Computed values

reidite (zirconium(IV) silicate) (#88) by HSE06@PBE → theoretical bandgap 6.47 eV; vs experiment: ZrSiO4 (body-centred tetragonal, I41/amd): band gap 6.5 eV (approximate)
ZrGeO4 (zirconium orthogermanate), (001) film, thickness ≈ 10 Å, Se substituted for the outermost O by PBE0@PBE → theoretical bandgap 2.00 eV
BiSb5Te9 (#8), sheet, 1L by rev-vdW-DF2 → theoretical bandgap 0.72 eV
alpha-germanium(II) telluride (#160) by rSCAN → theoretical bandgap 0.43 eV; vs experiment: optical gap 0.5 eV
zinc-blende aluminium arsenide by PBE → theoretical bandgap 1.50 eV; vs experiment: band gap 2.16 eV (cubic, indirect)
GaAl2B5N8 (#6) by PBE0 → theoretical bandgap 6.13 eV
AgInAsI (#160), (11-20) surface plane, t_film = 8.6 Å by PBE → theoretical bandgap 1.36 eV
Pb2SeS (#12) by PBEsol → theoretical bandgap 0.18 eV; vs experiment: PbS0.5Se0.5 (alloy, Fm-3m): band gap 0.33 eV (300 K)
HfBiZn (P4/mmm), (110) surface, 9.1 Å film by r2SCAN → theoretical bandgap 0.00 eV
Zn2SeTe (#156) by PBEsol+D3(BJ) → theoretical bandgap 0.43 eV; vs experiment: ZnSe0.5Te0.5 (alloy, F-43m): band gap 2.3 eV
Pt2NiCuAl5 (#156) by PBE → theoretical bandgap 0.00 eV
YNbPd (#107) by PBEsol → theoretical bandgap 0.00 eV
Cd4SSeTe2 (#160), (11-20) surface plane, t_film = 11.0 Å by HSE06 → theoretical bandgap 1.98 eV
TaNbC, (11-20) film, about 9 Å thick by PBEsol → theoretical bandgap 0.00 eV
InAlSe3 (R3c), (11-20) surface, 10.0 Å film by PBEsol → theoretical bandgap 0.85 eV
2H-SiGe by PBEsol → theoretical bandgap 0.39 eV; vs experiment: Si0.5Ge0.5 (alloy, amorphous): optical gap 1.45 eV (film, hydrogenated a-Si,Ge:H, about 50 at.% Ge, glow discharge, Tauc plot)